First-principles data

HgCu2SiSe4 [I-4, #82], at 1 GPa
functional: PET-OMat-S (machine-learned potential)
volume: 23.0 Å3/atom

ordered Cd0.5Zn0.5Se [R3m, #160]
functional: SevenNet-l3i5 (machine-learned potential)
volume: 26.7 Å3/atom

Ni10EuP2 [P4/nmm, #129]
functional: PBE+U
volume: 12.0 Å3/atom

Au [Fm-3m, #225]
functional: revTPSS
volume: 17.0 Å3/atom
experiment: volume 16.96 Å³/atom (diffraction)

Ga5AlN6 [Cm], -3.6% biaxial strain in the (001) plane
functional: GGA-PBEsol
volume: 10.7 Å3/atom

AlV2Nb2B3 [P63/mmc, #194]
functional: GGA-PBE
volume: 12.7 Å3/atom

anatase TiO2 [I41/amd, #141]
functional: GGA-PBEsol
volume: 11.4 Å3/atom
experiment: volume 11.36 Å³/atom (diffraction)

Se5Te [C2, #5], +1.5% biaxial strain in the (010) plane
functional: SevenNet-l3i5+D3(BJ) (machine-learned potential)
volume: 26.8 Å3/atom